When CdHgSSe (R3m) is calculated with DFT-PBE, the volume is 28 Å³ per atom.
When a thin film exposing the (100) face of SiO₂ (~8 Å thick) is calculated with DFT (LDA), the calculated smallest direct gap is 6.753 eV.
When monoclinic Mo₃Ag₂ (C2/m, monoclinic) is calculated with PET-OMAD-S (machine-learned potential), the shear modulus (Hill average) is 49.18 GPa, the Young's modulus (Hill average) is 136.9 GPa, the Poisson's ratio (Hill average) is 0.392, the longitudinal speed of sound in a polycrystal is 5.081 km/s, the transverse speed of sound in a polycrystal is 2.145 km/s and the elastic Debye temperature is 288.7 K.
We ran DFT (r2SCAN) on the (100) orthorhombic IrPdSi₂ surface (Pmn2₁, orthorhombic) (film 5.2 angstroms in thickness) and found that its work function is 4.9 eV.
We ran PET-MAD-S 1.6 (machine-learned potential) on monoclinic TaNb₃AsP₃ (Cm, monoclinic) (remark: without LO-TO splitting) and found that its top optical phonon is 378 cm⁻¹.
When tetragonal V₂FePd (P4/mmm, tetragonal) is calculated with DFT-PBE, the lattice constant a is 2.702 Å, the lattice constant c is 7.116 Å, the density is 8.441 g/cm³, the mean distance to the nearest neighbour is 2.529 Å and the shortest distance between two atoms is 2.472 Å.
We ran PBE+D3 on cubic CaMgRb₂F₆ (Fm3̄m, cubic) and found that its elastic Debye temperature is 404.3 K.
We ran DFT-PBE on the (111) fcc Co surface (film 6.0 angstroms in thickness) and found that its density of states within about 0.2 eV of the Fermi level is 1.251 states/eV per atom, its spin polarisation near the Fermi level is -76.94 % and its largest spin moment on one atom is 1.757 μB.
When the (010) orthorhombic In₂AlPSb₂ surface (Imm2, orthorhombic) (film 8.8 angstroms in thickness) is calculated with hybrid DFT (HSE06), the electron affinity is 3.8 eV.
When alpha-MnS is calculated with DFT-PBE (remark: not the ground state), the net moment is 2.3 μB per atom.
We ran DFT (LDA) on the (001) rock-salt TiC surface (Fm3̄m, cubic) (film 8.7 angstroms in thickness) and found that its work function is 4.9 eV. In the lab, it shows a work function of 3.8 eV ((001) face, experiment quoted from Oshima et al.).
We ran DFT-PBE on bcc Ag and found that its elastic constant C11 is 92.16 GPa, its elastic constant C12 is 97.33 GPa, its elastic constant C44 is 60.98 GPa and its highest zone-centre vibration of the computed cell is 165.2 cm⁻¹.
When a (100) film of MgSiO3 (about 12 Å thick (on the ordered crystal's own axes), with S for the outermost O) is calculated with DFT-PBE, the ionization potential is 5.9 eV.
When rhombohedral CdPTe₃ (R3̄, rhombohedral) is calculated with rev-vdW-DF2, the volume is 30 Å³ per atom.
When the (110) surface of Ru2GeSi (P4/mmm) (8.3 Å film) is calculated with DFT-PBEsol, the mean distance to the nearest neighbour is 2.498 Å, the distance between the film's outermost nuclei is 6.698 Å and the shortest distance between two atoms is 2.459 Å.
When the (001) monoclinic TiGe₂O₆ surface (C2, monoclinic) (film 17.6 angstroms in thickness) is calculated with revTPSS, the ionization potential is 8.2 eV.